Simulation summary

With HSE06@PBE, we obtain for SiGe (R-3m) (+3% uniaxial strain along [11-20]) a computed energy band gap of 0.64 eV. When Si0.5Ge0.5 (alloy, amorphous) is measured, the optical gap is 1.45 eV (film, hydrogenated a-Si,Ge:H, about 50 at.% Ge, glow discharge, Tauc plot).

Calculations on tetragonal strontium dicarbide (No. 139) (under uniaxial strain of +1.5% in the [110] direction) with PBEsol yield a computed energy band gap of 1.40 eV.

Calculations on YLuO₃ (No. 161) (under uniaxial strain of -1.5% in the [112̄0] direction) with PBE0 yield a computed energy band gap of 6.80 eV.

With HSE06, we obtain for In5Al3P4As4 (Cm) a computed energy band gap of 1.51 eV.

Calculations on Ga₂AlAs₃ (No. 156) ((101̄0) plane strained biaxially by -1.6%) with PBE yield a computed energy band gap of 0.59 eV.

With MS2, we obtain for TiTaSi₂ (No. 71) a computed energy band gap of 0.00 eV.

With PBE, we obtain for Y2GaP3 (P-6m2) a computed energy band gap of 0.00 eV.

Calculations on Ga₄N₃As (No. 38) (1.5 GPa) with RPBE yield a computed energy band gap of 0.00 eV.

Calculations on an atomically thin sheet of ZrS₂ (zirconium(IV) sulfide) (uniaxially strained in-plane by +4.8%, normal to a shortest lattice vector) with HSE06@PBE yield a computed energy band gap of 2.14 eV.

With PBE, we obtain for Mg₅S₂SeTe₂ (No. 119) a computed energy band gap of 1.86 eV.

Calculations on Sn2Ge2SeS2Te (Pm) (+1.6% uniaxial strain along [001], other dimensions held) with PBE0@PBE yield a computed energy band gap of 1.30 eV.

With revPBE, we obtain for Al3S4 (Fd-3m) (+3.38% shear strain between [001] and [110]) a computed energy band gap of 0.00 eV.

With vdW-DF-C09, we obtain for AlIn₃As₄ (No. 215) a computed energy band gap of 0.17 eV.

Calculations on WMoS₄ (No. 187) ((0001) plane strained biaxially by +1%) with HSE06 yield a computed energy band gap of 1.29 eV. Experiment gives unstrained WMoS4 (alloy, P63/mmc) a band gap of 1.4 eV (photoluminescence at ambient conditions).

With PBEsol, we obtain for K₂S₂O₄ClF (No. 6) (under uniaxial strain of -2% in the [100] direction) a computed energy band gap of 1.70 eV.

Calculations on Ga4TeSeS2 (P3m1) with GW (G0W0 from PBEsol) yield a computed energy band gap of 1.08 eV.

Calculations on an atomically thin sheet of ReSTe (using the WSTe cell parameters) with r2SCAN yield a computed energy band gap of 0.00 eV.

With r2SCAN, we obtain for InGaTe₂ (No. 187) a computed energy band gap of 0.38 eV.

Calculations on Ga₂PF (No. 160) with rSCAN yield a computed energy band gap of 1.32 eV.

Calculations on Ti2Pt2GeSi (Pmn21) with PBE yield a computed energy band gap of 0.00 eV.

Calculations on Hg₂Zn₆S₇Se (No. 156) ((112̄0) plane strained biaxially by -1%) with mBJ yield a computed energy band gap of 1.98 eV.

With HSE06, we obtain for Rb₂VNbO₆ (No. 225) a computed energy band gap of 1.63 eV.

Calculations on cubic barium titanium oxide with AM05 yield a computed energy band gap of 1.78 eV. In experiments on BaTiO3 (Pm-3m), the band gap is 3.41 eV (thermal gap from high-temperature equilibrium conductivity (above 600 C), conductivity minimum vs PO2).

With HSE03, we obtain for B8 beryllium telluride a computed energy band gap of 0.00 eV. In the lab, BeTe (F-43m) shows a band gap of 2.8 eV (indirect).

Calculations on W₂MoReS₈ (No. 187) (0.5 GPa) with rev-vdW-DF2 yield a computed energy band gap of 0.00 eV.

Calculations on W₃MoO₁₂ (No. 25) ((100) plane strained biaxially by -0.75%) with HSE06@PBE yield a computed energy band gap of 2.00 eV.

With PBE, we obtain for AuAg9In2 (Cmmm) (-1.6% uniaxial strain along [100]) a computed energy band gap of 0.00 eV.

Calculations on trigonal Se (P3121) with optB88-vdW (remark: doubtful: it relaxed to a cell whose proportions differ from the given one's by over 8%) yield a computed energy band gap of 0.56 eV. As measured, Se (P3121) has a band gap of 1.86 eV.

Calculations on Pb₂SSe (No. 166) with HSEsol yield a computed energy band gap of 0.63 eV. In the lab, PbS0.5Se0.5 (alloy, Fm-3m) shows a band gap of 0.33 eV (300 K).

With SCAN, we obtain for InAlSe₃ (No. 148) (using the InAlS₃ cell parameters) a computed energy band gap of 1.83 eV.

Calculations on rocksalt nickel monoxide with HSE06 (remark: doubtful) yield a computed energy band gap of 0.00 eV. Experiment gives it a band gap of 4.3 eV (rocksalt (cubic)).

With LDA (VWN), we obtain for CaMg₂Bi₂ (No. 164) (under uniaxial strain of +3% in the [0001] direction) a computed energy band gap of 0.37 eV.